First-principles data

According to SCAN, V4LiCuC2 (No. 187) has a DOS within ~0.2 eV of EF of 0.744 states/eV per atom.
In the lab, CuO (C2/c) shows a shear modulus of 47 GPa (polycrystal, measured elastic data extrapolated to full density) and a Young's modulus of 125 GPa (polycrystal, measured elastic data extrapolated to full density). At the GGA-PBEsol level, cupric oxide (No. 131) shows a DOS within ~0.2 eV of EF of 0.543 states/eV per atom, a mean Fermi speed of 3.077 10⁵ m/s, a Voigt–Reuss–Hill shear modulus of 22.33 GPa, a Hill Young's modulus EH of 64.13 GPa, an elastic stiffness c11 of 222.2 GPa and an elastic stiffness c12 of 91.91 GPa.
At the LDA level, V2CIn (P63/mmc) shows a DOS within ~0.2 eV of EF of 0.650 states/eV per atom.
At the rev-vdW-DF2 level, Sn3S5Te (No. 8) (in the W3S5Te lattice) shows a DOS within ~0.2 eV of EF of 0.344 states/eV per atom.
According to r²SCAN, EuIr2Ge2 (No. 139) (in the CaIr2Ge2 lattice) has a DOS within ~0.2 eV of EF of 0.598 states/eV per atom, a spin polarization P close to the Fermi level of 54.46 % and a largest local magnetic moment (spin contribution) of 6.791 μB.
At the HSE level, Pt2In2Sn (No. 164) shows a DOS within ~0.2 eV of EF of 0.245 states/eV per atom.
At the PBEsol+SOC level, FeCo2Mg4 (No. 139) (in the FeCo2Al4 lattice) shows a DOS within ~0.2 eV of EF of 1.006 states/eV per atom, a largest local magnetic moment (spin contribution) of 1.642 μB and a highest atom-resolved orbital moment mL in absolute value of 0.098 μB.
According to r2SCAN+rVV10, A15 V3Sn (-1% [110] uniaxial strain) has a DOS within ~0.2 eV of EF of 1.403 states/eV per atom, a ΔE vs. the undeformed cell of 0.402 meV per atom and a longitudinal stress in uniaxial tension (+) or compression (−) of -0.568 GPa.
According to PBEsol+SOC, Ta3V2CN4 (No. 187) has a DOS within ~0.2 eV of EF of 0.423 states/eV per atom.
At the LDA level, VGeO4 (No. 82) shows a DOS within ~0.2 eV of EF of 0.555 states/eV per atom, a spin polarization P close to the Fermi level of 99.72 % and a largest local magnetic moment (spin contribution) of 0.875 μB.
According to LDA, LaAs2O4I (No. 123) has a DOS within ~0.2 eV of EF of 0.051 states/eV per atom.
At the r²SCAN level, ScCd2 (P6/mmm) shows a DOS within ~0.2 eV of EF of 0.728 states/eV per atom, a mean Fermi speed of 5.044 10⁵ m/s, a Voigt–Reuss–Hill shear modulus of 39.03 GPa, a Hill Young's modulus EH of 98.71 GPa, an elastic stiffness c11 of 143.9 GPa and an elastic stiffness c12 of 50.32 GPa.